First-principles data

compound & space group & case & method & remark & work function [eV] & experiment \\
\hline
ZrTiSi2 & P21/m & (010) surface, 7.4 Å film & DFT-r2SCAN & - & 3.8 & - \\
Zr4AlPb (11-20) surface & P-6m2, #187 & 10.0 Å film & DFT-PBEsol & - & 4.2 & - \\
CoCuTe4 & P21/c & (001) surface, 6.3 Å film & vdW-DF & - & 4.7 & - \\
L12 LuGa3 (111) surface & - & 7.2 Å film & DFT (LDA) & - & 4.3 & - \\
SiGeS2Se2 & - & sheet & WC & doubtful: the k-mesh, or the interpolation on it, may be too coarse & 5.5 & - \\
SrNi2Ge2 (100) surface & I4/mmm, #139 & 6.3 Å film & DFT-PBEsol & - & 3.7 & - \\
1T'-molybdenum ditelluride & - & two-dimensional (2D) nanosheet, 3 layers & r²SCAN+rVV10 & - & 4.7 & MoTe2 (1T' (monoclinic), P21/m): work function = 4.5 eV (film, UPS) \\
TiZrPTe2 & - & neutral Te antisite on the P site (Te_P) in a sheet, 35-atom cell & DFT-PBE & doubtful & 5.0 & - \\